Simulation summary

Y2NiF8 [No. 12] by r2SCAN+U => bulk modulus K 97 GPa
MnTiN [No. 123] by DFT-r2SCAN => bulk modulus K 171 GPa
Ba3Mg4Cd2Bi6 [No. 12] by DFT-r2SCAN => bulk modulus K 35 GPa
FeSi2O6 [No. 15] by r2SCAN+U => bulk modulus K 41 GPa
Co2Ni [No. 164] by DFT-r2SCAN => bulk modulus K 211 GPa
C15 TiFe2 by DFT-r2SCAN => bulk modulus K 146 GPa [measured: TiFe2 (P63/mmc): bulk modulus = 193 GPa (powder, energy-dispersive XRD in diamond anvil cell)]
Sc2Zr4O8Se2S [No. 156] by r2SCAN+rVV10 => bulk modulus K 86 GPa
TiMnOsAl [No. 216] by r2SCAN+rVV10 => bulk modulus K 152 GPa
BaIn2BiSb [No. 62] by r2SCAN+rVV10 => bulk modulus K 35 GPa
Pd4H3 [No. 221] by DFT (LDA) => bulk modulus K 218 GPa
orthorhombic perovskite scandium orthoaluminate by DFT-r2SCAN => bulk modulus K 134 GPa [measured: bulk modulus = 218 GPa (isothermal equation of state from diffraction to 5.2 GPa)]
6H-BaTcO3 [P63/mmc] by DFT-r2SCAN => bulk modulus K 141 GPa
Pd2PtHg5Te [No. 115] by r2SCAN+rVV10 => bulk modulus K 94 GPa
Ti2FeZn3 [No. 194] by DFT-r2SCAN => bulk modulus K 120 GPa
β-aluminium trifluoride by DFT-r2SCAN => bulk modulus K 50 GPa [measured: AlF3 (R-3c): bulk modulus = 53.06 GPa (powder, 295 K, diamond-anvil X-ray diffraction)]
SrCa2LaNiFeNb2O12 [No. 9] by DFT-r2SCAN => bulk modulus K 145 GPa